Crystal; Symmetry; Case; Theory; Result; lab value
Na1 P1 Zn1; #129; -; DD-RSH-CAM with spin-orbit coupling; calculated band gap 2.20 eV; -
Li2 Mo3 N2 S4; #8; -; DFT-r2SCAN; "density 4.83 g/cm³; cohesive energy 4.71 eV/atom"; -
B2 Mg1 Ni2; #65; -; DFT-r2SCAN; mismatch between the filled Ni d states and copper's 0.45 eV; -
ordered CsI0.25Cl0.75; #123; -; r2SCAN+rVV10; volume 37.1 Å³/atom; -
Cs2Sn5S11; P1; -; DFT-r2SCAN; volume 30.3 Å³/atom; -
As1 Mn2 Te1 Tl1; #40; -; r2SCAN+rVV10; volume 26.9 Å³/atom; -
Al8 Co10 Ge3 Nb3; #115; -; DFT-r2SCAN; formation energy -0.45 eV/atom; -
S3 Se1 Sn1 Zn2; #8; -; DFT-HSE06; net magnetic moment 0.00 μB/atom; -
Li4 O7 Ta2; #139; -; DFT-r2SCAN; net magnetic moment 0.00 μB/atom; -
Au1 K1 Te4; #13; -; r2SCAN+rVV10; "density 5.86 g/cm³; energy above competing phases 50 meV/atom; cohesive energy 2.80 eV/atom"; -
Sc9Ni2Sb9; P-1; no spin; DFT-r2SCAN; volume 23.6 Å³/atom; -
Nb4MoRu3; Im-3m; -; DFT-PBE; formation energy -0.22 eV/atom; -
Ce2RhIn8; P4/mmm; -; DFT-r2SCAN; "largest atomic moment 0.96 μB; magnetisation 0.00 T; size of the spin polarisation at Fermi level 0.0 %; lead of parallel spins over the best other order -8 meV per magnetic atom"; ordered moment = 0.55 μB (for Ce, by neutron scattering)
Ca1 O7 W2; #166; -; DFT-HSE06; "calculated least direct gap 5.98 eV; density 3.44 g/cm³; energy above competing phases 37 meV/atom"; -
As4 Ba3 Sr2; #36; -; DFT-r2SCAN; formation energy -1.34 eV/atom; -
As1 Co2 H1 O5; #9; -; r2SCAN+U; volume 11.4 Å³/atom; As1 Co2 H1 O5 (Pnnm): volume = 11.88 Å³/atom (293 K, diffraction)
Tm2Te4O11; C2/c; -; r2SCAN+rVV10; "density 7.26 g/cm³; energy above competing phases -17 meV/atom"; -
B1 S3 Tl1; #14; -; r2SCAN+rVV10; bulk modulus 28 GPa; -
Ag1 Gd1 Mg1; #189; -; DFT-PBE; volume 24.4 Å³/atom; -
CoScTe; F-43m; -; r2SCAN+rVV10; "density 7.13 g/cm³; cohesive energy 4.70 eV/atom"; -
CsYTe2; P63/mmc; -; r2SCAN+rVV10; formation energy -1.67 eV/atom; -
K1 O2 Yb1; #122; -; the free ion's multiplets; free f ion's effective moment at 300 K 4.5 μB; -
CdAs2; I4122; -; r2SCAN+rVV10; formation energy -0.13 eV/atom; formation enthalpy = -17.5 kJ/mol (tetragonal, 298 K)
Au1 Mn2; #139; -; DFT-r2SCAN; "density 10.88 g/cm³; energy above competing phases -75 meV/atom; cohesive energy 3.64 eV/atom; states at Fermi level 0.24 per eV per atom"; -
Rb3BP2; C2/c; -; DFT-HSE06; calculated least direct gap 2.59 eV; -
LiMgAs; F-43m; -; r2SCAN+rVV10; net magnetic moment 0.00 μB/atom; -
H6 Li2 Ni1; #164; -; DFT-r2SCAN; "density 1.59 g/cm³; cohesive energy 2.64 eV/atom"; -
Cl1 I2 Nb1; #12; -; DFT-HSE06; calculated least direct gap 1.10 eV; -
LuInN2; I41/amd; -; HSEsol; formation energy -0.91 eV/atom; -
double perovskite Ca2CoWO6; -; -; r2SCAN+U; "density 5.97 g/cm³; energy above competing phases -11 meV/atom"; -
O1 V1; #194; -; PBE+U; formation energy -2.04 eV/atom; O1 V1 (face-centred cubic, Fm-3m): formation enthalpy = -431.8 kJ/mol (298 K)
Ac1 Au2; #141; -; DFT-r2SCAN; volume 27.0 Å³/atom; -